Calculated properties

MgFeGa [I4mm, #107] was studied in DFT-LDA (remark: not the ground state), where its net magnetic moment μ equals 0.17 μB/atom.
IrNi<sub>5</sub> [Cmmm, #65] (biaxial ε<sub>∥</sub> = -0.75%, (010) plane) was studied in r²SCAN+rVV10, where its net magnetic moment μ equals 0.78 μB/atom.
Within r²SCAN, MoCuAl2 [P4/mmm] is found to have a net magnetic moment μ of 0.16 μB/atom.
Within MVS, Ni5Ag3 [Cmmm] (on the lattice of Pd5Ag3) is found to have a net magnetic moment μ of 0.40 μB/atom.
Ti4SiGe3 [Cm] (on the lattice of Sn4SiGe3) was studied in AM05, where its net magnetic moment μ equals 0.18 μB/atom.
Within optB86b-vdW, MnCoPtNi [Pmmm, #47] (biaxially strained by +1.5% in the (001) plane, cell otherwise fixed) is found to have a net magnetic moment μ of 1.17 μB/atom.
NiC<sub>2</sub>N<sub>2</sub>SeS [Cm, #8] (uniaxial [010] strain of +1.5%) was studied in TASK, where its net magnetic moment μ equals 0.29 μB/atom.
VCu<sub>3</sub> [Pm-3m, #221] was studied in r²SCAN, where its net magnetic moment μ equals 0.83 μB/atom.
Within r²SCAN+rVV10, Fe<sub>3</sub>Ni<sub>3</sub>SbAs<sub>2</sub> [P-62m, #189] (remark: not the ground state) is found to have a net magnetic moment μ of 0.94 μB/atom.
Within LAK, FeGe2 [I4/mcm] (at 6 GPa) is found to have a net magnetic moment μ of 0.55 μB/atom.
Within SCAN+rVV10, AgCuF6 [P312] (+1.2% shear strain between [11-20] and [1-100]) is found to have a net magnetic moment μ of 0.00 μB/atom.
Cu<sub>2</sub>CoCrO<sub>4</sub> [C2/m, #12] (biaxial ε<sub>∥</sub> = -2.4%, (001) plane) was studied in GGA-PBEsol, where its net magnetic moment μ equals 0.00 μB/atom.
VIn<sub>3</sub>O<sub>4</sub>Cl<sub>4</sub> [Fmm2, #42] was studied in r²SCAN+D3(BJ), where its net magnetic moment μ equals 0.17 μB/atom.
MnTeF [P3m1, #156] was studied in r²SCAN (remark: not the ground state), where its net magnetic moment μ equals 1.47 μB/atom.
In experiments on unstrained Fe3Sn (P63/mmc), the saturation moment per atom is 1.7 μB (single crystal, 2 K, SQUID magnetometry). Within BLYP, D019 Fe3Sn [P63/mmc] (-1% uniaxial strain along [1-100]) is found to have a net magnetic moment μ of 1.77 μB/atom.
InTi2AlSb4 [R3m] was studied in AM05, where its net magnetic moment μ equals 0.21 μB/atom.
Rb2NiO2 [I4/mmm] was studied in GGA-PBEsol, where its net magnetic moment μ equals 0.40 μB/atom.
Mn6Mo2W [Fmmm] was studied in r²SCAN+rVV10 (remark: doubtful), where its net magnetic moment μ equals 1.62 μB/atom.
Within GGA-PBEsol, Mn<sub>2</sub>C [Pnnm, #58] is found to have a net magnetic moment μ of 0.94 μB/atom.
Within HISS, BaSrMn2Sn2Sb2 [Amm2] is found to have a net magnetic moment μ of 1.14 μB/atom.
Within r²SCAN+SOC, CoPdCu<sub>2</sub>N [P4/mmm, #123] is found to have a net magnetic moment μ of 0.35 μB/atom.
Within LDA (VWN), Rh2Cu3 [R-3m] is found to have a net magnetic moment μ of 0.21 μB/atom.
Within r²SCAN, Ti<sub>4</sub>TaAg<sub>3</sub>Al<sub>2</sub> [P4mm, #99] (using the Ti<sub>4</sub>TaRu<sub>3</sub>Al<sub>2</sub> cell parameters) is found to have a net magnetic moment μ of 0.20 μB/atom.
Within r²SCAN+SOC, Fe7Al2 [P-3m1] (+3.6% biaxial strain in the (0001) plane) is found to have a net magnetic moment μ of 1.98 μB/atom.
Measurements on unstrained MnSi (cubic B20, P213) find a saturation moment per atom of 0.2 μB (single crystal, SQUID magnetometry). Within AM05+SOC, B20 MnSi [P213] (+2.25% biaxial strain in the (001) plane) is found to have a net magnetic moment μ of 0.50 μB/atom.
Within GGA-PBEsol, Cs<sub>2</sub>MnF<sub>2</sub>Cl<sub>4</sub> [I4/mmm, #139] is found to have a net magnetic moment μ of 0.33 μB/atom.
Within BEEF-vdW, NaLiNi<sub>2</sub>O<sub>4</sub> [P-1, #2] is found to have a net magnetic moment μ of 0.25 μB/atom.
Co<sub>5</sub>Si [Amm2, #38] was studied in r²SCAN, where its net magnetic moment μ equals 1.38 μB/atom.
Fe<sub>2</sub>Pt<sub>3</sub>Mn [C2/m, #12] was studied in r²SCAN (remark: not the ground state), where its net magnetic moment μ equals 1.93 μB/atom.
Within GGA-PBEsol, Fe4Al3 [I4/mmm] is found to have a net magnetic moment μ of 1.07 μB/atom.
Ti<sub>2</sub>CoPb [F-43m, #216] (using the Ti<sub>2</sub>CoAl cell parameters) was studied in r²SCAN, where its net magnetic moment μ equals 0.75 μB/atom.
Mg<sub>3</sub>Mn<sub>3</sub>Se<sub>4</sub>Te<sub>2</sub> [P3m1, #156] (biaxially strained by +3% in the (0001) plane, cell otherwise fixed) was studied in v2-sregTM (remark: not the ground state), where its net magnetic moment μ equals 1.25 μB/atom.